Simulation summary

LAK gives rock-salt BaS (remark: without LO-TO splitting) a top zone-centre optical mode of 146 cm-1. In the lab, BaS (Fm-3m) shows a highest zone-centre phonon of 150 cm⁻¹ (infrared reflection TO mode).
rev-vdW-DF2 predicts that BP in No. 187 ((0001) biaxial strain, ε = +1%) has a min. optical phonon freq. at Γ (imag. as negative) of 40.33 cm-1.
PBEsol predicts that SrAl2TiO6 in No. 123 has an electron band mass of 0.86 m0.
PET-OMAD-S (machine-learned potential) predicts that ZnSiO3 in No. 44 (under uniaxial strain of -3% in the [010] direction, other dimensions fixed) has an E_strain of 8.738 meV/atom and a longitudinal stress in uniaxial tension (+) or compression (−) of -11.04 GPa.
PET-OMAD-S+D3(BJ) (machine-learned potential) predicts that BiSb3Se3Te3 in No. 160 ((001) biaxial strain, ε = -2.25%) has a cell volume per atom of 27.1 Å³/atom.
PBE gives SnSi6C7 in I-4m2 (+2% biaxial strain in the (001) plane) a unit-cell parameter a of 3.225 Å, a lattice constant c of 31.02 Å, a mass density of 3.823 g/cm3, an average nearest-neighbor distance of 1.940 Å, a shortest bond length from C to its first coordination sphere of 1.910 Å and a distance from C to its farthest first-shell neighbor of 2.142 Å.
PBEsol predicts that a two-dimensional structure of RuNiCl6 has an ionization potential of 6.26 eV.
LDA (VWN) predicts that WGeSi in No. 107 has an electronic density of states near the Fermi level (within about 0.2 eV) of 0.170 states/eV per atom.
PET-OMat-S (machine-learned potential) gives Hf2TiNb2N5 in No. 160 a cell volume per atom of 11.0 Å³/atom.
PBE gives a two-dimensional structure of MoReSe4 (uniaxially strained in-plane by -0.8%, normal to a shortest lattice vector) an electronic density of states near the Fermi level (within about 0.2 eV) of 0.477 states/eV per atom, an E_strain of 0.615 meV/atom and a uniaxial stress (tension positive) of -0.628 N/m.
MS2 predicts that ordered Mo0.5W0.5Se2 in No. 187 has a computed band-gap energy of 1.01 eV. In experiments on Mo0.5W0.5Se2 (monolayer, P63/mmc), the optical gap is 1.65 eV (monolayer, 12 K, photoluminescence).
optB88-vdW predicts that ordered In0.5Al0.5Sb in No. 8 has a harmonic mean of the directional hole effective masses of 0.100 m0.